First-principles data

With GGA-PBEsol, we obtain for tetragonal CrZr4C2N3 in I4mm (remark: not the ground state) a mean atomic volume of 12 Å^3/atom.
With r2SCAN meta-GGA, we obtain for Hf2Cu2PbSiAs2 in P-4m2 (on the lattice of Hf2Cu2GeSiAs2) an average nearest-neighbour interatomic distance of 2.568 Å and an average of the 8 shortest interatomic distances from the Pb site of 2.750 Å.
With r2SCAN meta-GGA, we obtain for tetragonal TaRuPb2O6 in P4/mmm (biaxially strained by -2% in the (110) plane) a mean atomic volume of 13 Å^3/atom.
With GGA-PBEsol, we obtain for orthorhombic PuNa3O4 in Fmmm a mean atomic volume of 13 Å^3/atom. Experiment gives it a volume of 13.32 Å³/atom (298 K, diffraction).
With r2SCAN meta-GGA, we obtain for monoclinic Al5Cu2AgNi2 in C2/m (+2.4% (010) biaxial strain, out-of-plane dimension fixed) an average DOS within approximately ±0.2 eV of the Fermi level of 0.284 states/eV per atom and a mean biaxial stress (tension positive) of 6.225 GPa.
With r2SCAN meta-GGA, we obtain for monoclinic Zn2PbHgS3Se in Cm a mean atomic volume of 26 Å^3/atom.
Calculations on triclinic C10H12N4O5Te in P1 with r2SCAN+D3(BJ) (remark: doubtful) yield an electron effective mass m* of 3.52 m₀.
Calculations on Si3Ge5 in R3m (+1.5% biaxial strain in the (0001) plane) with GFN1-xTB (tight binding) yield a mean atomic volume of 24 Å^3/atom.